* Mg4N in No. 221: revPBE DOS within ~0.2 eV of EF 0.382 states/eV per atom, modulus of rigidity (Hill average) 38.88 GPa, E_VRH 95.82 GPa, elastic stiffness constant C11 93.83 GPa, elastic stiffness constant C12 42.58 GPa, elastic stiffness constant C44 51.42 GPa
* Nb6GaAl in Pm-3: PET-OMat-S (machine-learned potential) cell volume per atom 17.6 Å3/atom
* SSb2SeTe in No. 160: DFT-LDA (remark: doubtful) conduction-band effective mass 0.16 m_0
* Ba2ZrTiO6 in I4/mmm: SevenNet-l3i5 (machine-learned potential) cell volume per atom 14.2 Å3/atom
* AgGaSeTe in No. 123: RPBE DOS within ~0.2 eV of EF 0.433 states/eV per atom, mean carrier speed at the Fermi energy 7.907 10⁵ m/s
* AlCOSc in No. 186: MACE-MPA-0 (machine-learned potential) heat of formation -1.81 eV/atom
* palladium hydride in No. 225: AM05 DOS within ~0.2 eV of EF 0.240 states/eV per atom, mean carrier speed at the Fermi energy 7.593 10⁵ m/s
* BrCuILi in No. 156: PBE+U+SOC elastic stiffness constant C33 35.14 GPa, elastic stiffness constant C44 6.60 GPa
* MoS4Zr in No. 187, uniaxially strained by +1.6% along [0001], zero transverse strain: DFT-LDA (remark: doubtful) DOS within ~0.2 eV of EF 0.174 states/eV per atom
* AlGaN2 in No. 123, -1.6% (001) biaxial strain: PBE0@PBE computed Eg (direct) 4.373 eV
* MgIn2HfO6 in P-3m1, +2.25% uniaxial strain along [11-20]: r2SCAN meta-GGA (remark: without LO-TO splitting) top zone-centre optical mode 686 cm-1
* IrPt3Si4 in No. 8, -1.5% uniaxial strain parallel to [001]: r2SCAN meta-GGA DOS within ~0.4 eV of EF 0.209 states/eV per atom, energy relative to the unstrained structure 2.576 meV atom⁻¹, axial stress under uniaxial loading (tensile positive) -3.717 GPa
* MoS2Te2W in No. 187, at 4 GPa: r²SCAN+rVV10 cell volume per atom 20.1 Å3/atom
* AsIn2P in No. 115, at 2 GPa: GW (G₀W₀@PBE) computed Eg (direct) 0.791 eV
* Tl3SbS3 in R3m: DFT (PBE) a-axis lattice constant 9.788 Å, cell parameter along the c axis 7.666 Å, crystal density 6.510 g/cm^3, nearest-neighbor distance averaged over all atoms 2.719 Å [experiment: a = 9.519, c = 7.364 Å (diffraction)]
* C4Cr3Fe in No. 47: DFT (PBE) crystal density 6.345 g/cm^3, nearest-neighbor distance averaged over all atoms 2.030 Å, a-axis lattice constant 2.880 Å, lattice parameter b 4.095 Å, cell parameter along the c axis 5.766 Å, avg. NN distance at the Fe site (6 neighbors) 2.037 Å
* GaAlO3 in R-3: DFT (PBEsol) computed energy gap 3.70 eV [experiment: GaAlO3 (alloy, R-3c): band gap 6.45 eV (film, XPS energy-loss onset)]
* Mg3PbSe2Te2 in No. 8: MACE-MPA-0 (machine-learned potential) modulus of rigidity (Hill average) 10.84 GPa, E_VRH 29.00 GPa, VRH Poisson's ratio 0.337, longitudinal sound speed in the polycrystalline material 3.164 km s⁻¹, shear sound speed (polycrystalline) 1.569 km s⁻¹, Debye temperature from elastic constants 164.0 K
* Li8SiO6 in P63cm, +3% shear strain between [11-20] and [1-100]: HSE06@PBE computed energy gap 6.31 eV
* Al2AsGa2N2P in No. 3, +1.5% biaxial strain parallel to (001), zero out-of-plane strain: r2SCAN meta-GGA energy relative to the unstrained structure 5.688 meV atom⁻¹, mean in-plane stress (negative in compression) 3.761 GPa
* Co3Fe4 in No. 166, at 2.5 GPa: DFT (PBE) change in cell volume -1.310 %
* K2TaCl6 in Fm-3m, +1% uniaxial strain along [110]: r2SCAN meta-GGA cell volume per atom 26.8 Å3/atom [experiment: unstrained K2TaCl6 (Fm-3m): volume 27.72 Å³/atom (293 K, diffraction)]
* NbSe2, sheet, +2% uniaxial strain along a shortest lattice vector, other dimensions held: GFN1-xTB (tight binding) DOS within ~0.2 eV of EF 1.599 states/eV per atom, energy relative to the unstrained structure 1.597 meV atom⁻¹, in-plane uniaxial stress (+ tensile, − compressive) 0.743 N/m
* SiC3 in P-4m2, +1.5% biaxial strain in the (001) plane: DFT-LDA cell volume per atom 8.1 Å3/atom